DFT results

IrRh (space group R-3m); hybrid DFT (HSE06); mean density of states in a window of roughly ±0.4 eV centred on EF 0.850 states/eV per atom
InNaRb2I4 (space group P2/m); PBE0; theoretical min. direct gap 4.264 eV
TlSiS3 (space group P-31m); vdW-DF3-opt1 (remark: without LO-TO splitting); top zone-centre optical mode 516 1/cm
In2AlGaSe6 (space group P1); MGGAC; CBM effective mass 0.25 m_0
LaSrNO (space group R3m); DFT (PBEsol); ΘD (elastic) 377.0 K
tetragonal silver cadmium iodide (space group I-42m), (100) plane strained biaxially by +2.4%, remaining dimensions unchanged; DFT (PBEsol); strain energy 3.553 meV/atom; average in-plane stress (tensile positive) 0.608 GPa
ZnLiPd6Pt4 (space group I4/mmm); DFT (PBEsol); incompressibility 196 GPa
WRbCs2O3F3 (space group R3); HSE06+BSE; EB of the lowest-lying direct exciton 3.041 eV; excitation energy of the lowest-lying bright excitonic state 4.471 eV; refractive index at λ = 589 nm from the Bethe–Salpeter equation 1.729
Cu3Ni (space group Pmmm); RPA@PBEsol (remark: doubtful: it includes the strain energy of another functional's geometry); ΔEf 0.0 eV/atom
lithium aluminum selenide (space group I-42d); hybrid DFT (HSE06); theoretical Eg 4.0 eV [experiment: LiAlSe2 (Pna21): band gap 3.6 eV (powder, optical band gap)]
AlGaLu3N5 (space group I4mm); DFT (PBEsol); ΔEf -1.2 eV/atom
niobium diphosphide (space group Immm); HSEsol; theoretical Eg 0.0 eV